First-principles data

[B1WC] MgGeAs2 [I-42d], at 0.5 GPa: computed direct band gap = 1.666 eV
[HSE] In₅BSb₆ [C222, #21]: computed direct band gap = 0.269 eV
[HSE] Ga₂InBN₄ [P-4m2, #115]: computed direct band gap = 2.357 eV
[HSE] MgPb₃S₄ [P4/mmm, #123]: computed direct band gap = 0.826 eV
[r2SCAN+D3(BJ)] C₆H₁₄O₅ [C2, #5], pressure: 3 GPa: computed direct band gap = 6.786 eV
[GGA-PBEsol] In5AlP5As [P3m1], on the lattice of In5AlP5Sb: computed direct band gap = 0.233 eV
[HSE06+D3] C4H10N4O2 [P21/c], +1.8% shear strain between [010] and [001]: computed direct band gap = 5.890 eV, E_strained − E_unstrained = 0.044 meV/atom, shearing stress = 0.185 GPa
[HSE] ZnHg₅S₃Se₃ [P3m1, #156]: computed direct band gap = 0.236 eV
[BEEF-vdW] Au₂BeSiTeSe₃ [P1, #1], constrained to the BeAg₂SiTeSe₃ lattice: computed direct band gap = 0.958 eV
[HSE06+D3] C₂H₆N₁₀O₂ [P-1, #2], +1% biaxial strain parallel to (001): computed direct band gap = 4.743 eV, E_strained − E_unstrained = 0.057 meV/atom, mean in-plane stress (negative in compression) = 0.544 GPa
[rVV10] C₂₂H₈NiO₆S₁₂ [P2₁/c, #14]: computed direct band gap = 0.537 eV
[HSE06+D3(BJ)] C₃F₃BrN₂S₃ [P2₁/m, #11], constrained to the C₃H₃BrN₂S₃ lattice: computed direct band gap = 2.401 eV
[SCAN] ordered Cd₀.₅Mg₀.₅O [I-42d, #122]: computed direct band gap = 1.597 eV
[HSE] PtCdSr₃O₆ [C2/c, #15], constrained to the Sr₃CuPtO₆ lattice: computed direct band gap = 4.218 eV
[r2SCAN+SOC] VLi₃O₄ [I-43m, #217]: computed direct band gap = 2.860 eV; vs lab value: VLi3O4 (Pmn21): optical gap = 3.87 eV (single crystal, UV-visible transmission edge)
[LDA (VWN)] IrMnZrGe [F-43m, #216]: computed direct band gap = 0.276 eV
[HSE] Pb₃Mg₂Se₃S₂ [Imm2, #44], under uniaxial strain of -0.75% in the [100] direction: computed direct band gap = 1.391 eV, E_strained − E_unstrained = 0.361 meV/atom, uniaxial stress (+ tensile, − compressive) = -0.600 GPa
[GGA-PBEsol] Ta₂SrO₆ [P-31m, #162], +1.2% biaxial strain parallel to (10-10): computed direct band gap = 4.326 eV; vs lab value: unstrained Ta2SrO6 (orthorhombic, Pnma): band gap = 4.4 eV
[evGW@r2SCAN] CdZnNaKSbAs [P3m1, #156]: computed direct band gap = 0.907 eV, optical transition energy (median) = 3.691 eV
[HSE06+D3] Bi₂Se₂Te [R3m, #160], +2% biaxial strain parallel to (0001): computed direct band gap = 0.671 eV, E_strained − E_unstrained = 6.113 meV/atom, mean in-plane stress (negative in compression) = 1.576 GPa; vs lab value: unstrained Bi2Se2Te (alloy, R-3m): band gap = 0.25 eV (ARPES at 10-80 K)
[r²SCAN] dolomite MgCaC₂O₆ [R-3, #148]: computed direct band gap = 6.246 eV
[HSE] HgCd₅S₃TeSe₂ [Cm, #8], -2.4% equibiaxial strain in (001), other strain components zero: computed direct band gap = 1.133 eV, mean in-plane stress (negative in compression) = -3.063 GPa
[PBEsol0] Al₂In₃P₃As₂ [R3m, #160], -3.6% biaxial strain parallel to (0001): computed direct band gap = 1.922 eV
[r2SCAN0] InLaCa₂S₄ [P2/m, #10], +1.2% biaxial strain parallel to (001): computed direct band gap = 1.998 eV
[evGW@r2SCAN] HgZnSSe [P3m1, #156]: computed direct band gap = 1.351 eV
[LDA] PbSnLa₄O₁₀ [P2/m, #10], under uniaxial strain of +3% in the [010] direction: computed direct band gap = 1.281 eV
[evGW@r2SCAN] Hf₃SnPb₂O₉ [Cmmm, #65]: computed direct band gap = 2.852 eV, optical transition energy (median) = 6.645 eV
[HISS+SOC] ordered InP₀.₈₇₅Sb₀.₁₂₅ [P-4m2, #115], constrained to the In₈As₇Sb lattice: computed direct band gap = 0.872 eV
[PBE0-1/3] Ga₃InAs₂Sb₂ [Pmm2, #25]: computed direct band gap = 1.268 eV
[evGW0@r2SCAN] β-acetonitrile (C2H3N) [Cmc21]: computed direct band gap = 11.46 eV
[HSE06+D3(BJ)] C₇H₈S [P2₁, #4], +1.2% biaxial strain parallel to (010): computed direct band gap = 4.683 eV, hole conductivity effective mass (directional harmonic mean) = 5.786 m₀
[WC] Sc₂LiNaS₄ [P3m1, #156]: computed direct band gap = 2.151 eV